First-principles data

Calculations on a neutral H interstitial in TiNbAl6 (C2/m) (24-atom cell) with DFT (LDA) yield a N(E) within ~0.4 eV of E_F of 0.265 states/eV per atom.
Calculations on W2MoSi6 (C2/m) with r2SCAN+rVV10 yield a N(E) within ~0.4 eV of E_F of 0.099 states/eV per atom.
Calculations on the point defect Ga_Si (site 2 of 7) in 21R-carborundum (with 4.76% gallium) with DFT (PBEsol) yield a unit-cell parameter a of 3.088 Å, a c-axis length of 53.08 Å, a mean dopant–neighbour distance over the 4 closest atoms of 1.997 Å and a relative change in mean atomic volume of 0.860 %.
With DFT (PBE), we obtain for a nanosheet of HfSeTe (P3m1) (3 monolayers) (remark: doubtful) a WF of 4.31 eV.
With MACE-MPA-0 (machine-learned potential), we obtain for the point defect As_P in zinc-blende aluminum monophosphide (F-43m) (sublattice concentration 1/16) a substitutional energy of 0.29 eV.
With DFT (PBEsol), we obtain for TiSnSe4 (Imma) a N(E) within ~0.4 eV of E_F of 0.378 states/eV per atom.
With SevenNet-0 (machine-learned potential), we obtain for the point defect N_C (site 3 of 4) in VSi3C4 (P3m1) (sublattice concentration 1/16) a substitutional energy of -1.54 eV.
Calculations on In2GaP2As (Cm) with DFT (PBE) yield an average bond length from Ga to its 4 closest atoms of 2.465 Å.
With PET-MAD-S 1.6+D3(BJ) (machine-learned potential), we obtain for a nanosheet of MoSSe (P-3m1) (3 monolayers) an energy of cleavage of 0.47 J m⁻².
Calculations on the point defect Bi_Ge in hafnium germanate (I4_1/a) (sublattice concentration 1/4) with HSE03 yield a calculated widest gap in the density of states around E_F of 2.702 eV, a calculated highest occupied to lowest unoccupied eigenvalue gap of 0.743 eV, a total spin magnetic moment of the cell of 1 Bohr magnetons and a largest atomic spin magnetic moment of 0.170 Bohr magnetons.
Calculations on the point defect P_O (3-fold site) in magnesium titanium trioxide (C2/m) (sublattice concentration 1/18) with DFT (PBEsol) yield a unit-cell parameter a of 11.44 Å, a b of 2.964 Å, a c-axis length of 6.551 Å, a mean dopant–neighbour distance over the 3 closest atoms of 2.147 Å and a relative change in mean atomic volume of 3.651 %.
Calculations on Pt3Se4Te2 (P3m1) with vdW-DF-cx yield a N(E) within ~0.2 eV of E_F of 0.349 states/eV per atom.
Calculations on P substituting for O (next to 1 Ge and 2 Sn) in SnGeO4 (Cmmm) (1 in 16) with HSE06@PBE yield a calculated widest gap in the density of states around E_F of 0.751 eV, a calculated highest occupied to lowest unoccupied eigenvalue gap of 0.751 eV, a total spin magnetic moment of the cell of 0.994 Bohr magnetons and a largest atomic spin magnetic moment of 0.266 Bohr magnetons.
Calculations on gallium(III) phosphate(100) (I-4) (4.9 Å thick layer) with SCAN (remark: doubtful: it includes the strain energy of another functional's geometry) yield a surface energy σ of 1.02 J m⁻².
With DFT (LDA), we obtain for the (11-20) surface of InGaPSb (R3m) (6.4 Å film) a valence band maximum below the vacuum level of 5.10 eV.
Calculations on zinc-blende Si0.5Ge0.5(110) (F-43m) (H-passivated thin film, t = 7.9 Å) with GLLB-SC yield a calculated energy band gap of 1.97 eV. Measurements on Si0.5Ge0.5 (alloy, amorphous) find an optical gap of 1.45 eV (film, hydrogenated a-Si,Ge:H, about 50 at.% Ge, glow discharge, Tauc plot).
Calculations on the point defect V_O× in KPd2O3 (R-3m) (24-site supercell) with DFT (PBEsol) yield a mean outward relaxation of the nearest neighbours around the defect of -0.081 Å and a maximum atomic displacement in the host lattice of 0.158 Å.
With DFT (PBE), we obtain for ordered Si0.25Ge0.75 (P-4m2) a G_VRH of 50.77 GPa, a polycrystalline Young's modulus (Hill) of 121.9 GPa, an alloy formation energy referenced to the Fd-3m phases of silicon and germanium of 19.43 meV per atom, a Poisson's ratio (Hill) of 0.201, an isotropic aggregate V_P of 5.523 km s⁻¹ and a transverse sound velocity v_t of the polycrystalline aggregate of 3.380 km s⁻¹.
Calculations on a sheet of SnSSe (P3m1) (3 layers) with PBE+D3(BJ) (remark: doubtful) yield an electron affinity of 5.02 eV.
Calculations on the (010) surface of LiPbOI (C2/m) (8.1 Å film) with r2SCAN+rVV10 yield an electron affinity of 2.54 eV.
Calculations on the (111) surface of W (Im-3m) (7.4 Å film) with revPBE (remark: doubtful: it includes the strain energy of another functional's geometry) yield a surface energy σ of 3.60 J m⁻². In the lab, W (Im-3m) shows a mean surface energy of 2.8 J/m² (solid-vapor surface).
With DFT (r2SCAN), we obtain for the point defect Sn_Ga (site 3 of 3) in In4Ga3AlN8 (Pm) (sublattice concentration 1/6) a calculated widest gap in the density of states around E_F of 0.629 eV and a calculated highest occupied to lowest unoccupied eigenvalue gap of 0.000 eV.
Calculations on the (10-10) surface of wurtzite ZnTe (P63mc) (3.8 Å film) with HSE06@PBE yield a calculated E_g (direct) of 2.945 eV. Experiment gives ZnTe (P63mc) a band gap of 2.3 eV (nanostructure, micro-photoluminescence of single nanowires at room temperature).
With DFT (PBEsol), we obtain for InSn2(100) (P2_1) (8.9 Å thick layer) (remark: doubtful: it includes the strain energy of another functional's geometry) a surface energy σ of 0.44 J m⁻².
Calculations on the (110) surface of Ca2SrPBi (P4/mmm) (9.2 Å film) with DFT (PBE) yield an average nearest-neighbor distance of 2.928 Å, a film thickness t from the outermost nuclear positions of 6.233 Å and a minimum interatomic distance of 2.699 Å.
Calculations on Cu3O4 (Fd-3m) with DFT (PBEsol) (remark: doubtful) yield a ΔE_f of -0.52 eV per atom.
With DFT (r2SCAN), we obtain for Cd2Ti3O8 (R-3m) a ΔE_f of -2.64 eV per atom.
Calculations on the point defect As_Se (site 3 of 3) in a sheet of In2Ga2Se3Te (with 16.7% arsenic) with DFT (PBEsol) (remark: doubtful: the moment doesn't fit the electron count, so bands are partly filled on this k-mesh) yield a total spin magnetic moment of the cell of 0.769 Bohr magnetons and a largest atomic spin magnetic moment of 0.119 Bohr magnetons.
With SevenNet-0 (machine-learned potential), we obtain for VNbO4(010) (P2_1/c) (4.7 Å thick layer) a surface energy σ of 0.76 J m⁻².
Calculations on the point defect W_V in CoVTe4 (P-6m2) (sublattice concentration 1/4) with DFT (LDA) yield a N(E) within ~0.4 eV of E_F of 0.728 states/eV per atom, a spin polarization near E_F of -7.76 %, a total spin magnetic moment of the cell of 1.411 Bohr magnetons and a largest atomic spin magnetic moment of 0.524 Bohr magnetons.
With HSE06@PBE, we obtain for thallium bismuth ditelluride(11-20) (R-3m) (9.0 Å thick layer) an electron affinity of 3.67 eV.
Calculations on a nanosheet of TiAsCl (P3m1) (number of layers: 1) with r2SCAN+rVV10 yield an energy of cleavage of 0.30 J m⁻².